First-principles data

According to r²SCAN, a (10-10)-oriented Hf4In2BN surface (space group P-3m1) (5.8 Å film) has an average distance from each atom to its closest neighbor of 2.448 Å, a slab thickness between the outermost nuclei of 6.975 Å and a separation of the closest pair of atoms of 2.171 Å.

At the r²SCAN level, a (1 1 0)-oriented Sc3BiTe2 surface (space group I4/mmm) (8.8 Å film) shows a work function Φ of 3.32 eV.

According to GGA-PBEsol, the (001) surface of LaFeF6 (space group Fm-3m) (4.3 Å film) has a largest single-site spin moment (m_max) of 3.890 μ_B.

At the HSE level, a Zr dopant on an Al site (Zr_Al) in orthorhombic silver aluminum oxide (1 in 8) shows a theoretical width of the largest electronic gap close to EF of 2.085 eV and a theoretical HOMO-LUMO gap of 0.000 eV. Experiment gives undoped AgAlO2 (Pna21) a band gap of 2.83 eV.

At the vdW-DF-C09 level, a neutral Sc vacancy (14-fold site) in Sc3Rh7P4 (space group C2/m) (28-atom cell, from the pure elements) (remark: doubtful: it includes the strain energy of another functional's geometry) shows a formation energy of 4.34 eV.

According to GGA-PBEsol, a neutral vacant Hf site (Va_Hf) in ScHfPt4In2 (space group P-6m2) (32-atom cell, from the pure elements) has a formation energy of 3.98 eV.

According to r²SCAN, LiAgAl2Se4 (space group I-4) has a cell parameter a of 5.940 Å and a c of 10.84 Å.

At the r²SCAN level, a (1 1 0)-oriented AuInSn surface (space group F-43m) (7.0 Å film) shows a work function Φ of 4.36 eV.

According to GGA-PBEsol, RhNi4 (space group I4/m) has a cell volume per atom of 11.1 Å3/atom.

According to N12-SX, a (0001)-oriented niobium sesquioxide surface (space group R-3) (9.6 Å film) has a theoretical electronic band gap of 0.95 eV.

At the r²SCAN level, ScPdP (space group P31m) shows a density of states within about 0.4 eV of the Fermi energy of 0.203 states/eV per atom.

At the HSE level, Ga substituting for Zn in Ba2ZnAs2 (space group C2/c) (1 in 6) (remark: doubtful) shows a net magnetic moment of the simulation cell (spin only) of 0.000 μ_B and a largest single-site spin moment (m_max) of 0.000 μ_B.

At the r²SCAN level, the (010) surface of Zr8N2O (space group C2/m) (3.8 Å film) shows a density of states within about 0.2 eV of the Fermi energy of 0.927 states/eV per atom.

At the HSE level, neutral antisite Ta on the W sublattice (Ta_W) in Ta5W2 (space group R-3m) (28-atom cell, W-rich) (remark: doubtful: it includes the strain energy of another functional's geometry) shows a formation energy of 0.37 eV.

According to PET-OMat-S (machine-learned potential), a neutral vacant Ge site (Va_Ge) in LaMnGe (space group P4/nmm) (24-atom cell, from the pure elements) has a formation energy of 3.13 eV.

According to HSE, neutral antisite As on the In sublattice (As_In) (site 1 of 4) in In6NP4As (space group R3) (24-atom cell) has a theoretical width of the largest electronic gap close to EF of 0.425 eV and a theoretical HOMO-LUMO gap of 0.000 eV.

At the r²SCAN level, ordered In0.125Ga0.875P0.125Sb0.875 (space group Cm) shows a cell parameter a of 28.24 Å, a lattice constant b of 4.322 Å and a c of 7.475 Å.

At the r2SCAN+rVV10 level, a Mn dopant on a Si site (Mn_Si) in Ir2Si (space group Pnma) (1 in 8) shows a density of states within about 0.4 eV of the Fermi energy of 0.476 states/eV per atom, a spin polarization near the Fermi level of 12.02 %, a net magnetic moment of the simulation cell (spin only) of 3.607 μ_B and a largest single-site spin moment (m_max) of 3.426 μ_B.

According to HSE, Sn3Ge3Si (space group Cm) has a density of states within about 0.4 eV of the Fermi energy of 0.023 states/eV per atom.

According to N12, Y2Mn3FeSi4 (space group P-4m2) has a density of states within about 0.4 eV of the Fermi energy of 0.670 states/eV per atom, a spin polarization near the Fermi level of -12.07 % and a largest single-site spin moment (m_max) of 2.007 μ_B.

At the GGA-PBEsol level, a neutral vacant Zn site (Va_Zn) (site 4 of 5) in MgZn5S3Te3 (space group P3m1) (36-atom cell, from the pure elements) shows a formation energy of 1.78 eV.

At the BEEF-vdW level, W2TiMoSi4 (space group Pmm2) shows a density of states within about 0.4 eV of the Fermi energy of 0.515 states/eV per atom.

At the MACE-MPA-0+D3(BJ) (machine-learned potential) level, ordered Sn0.5Si0.25Ge0.25SSe (space group P1) shows a cell volume per atom of 22.2 Å3/atom.

According to r²SCAN, a Te dopant on a P site (Te_P) (site 1 of 3) in Zr2Co12P7 (space group P-6) (1 in 14) (remark: doubtful: the average over energy may be far from the value at the Fermi level itself, and can even change the other way) has a spin polarization near the Fermi level of 22.72 %.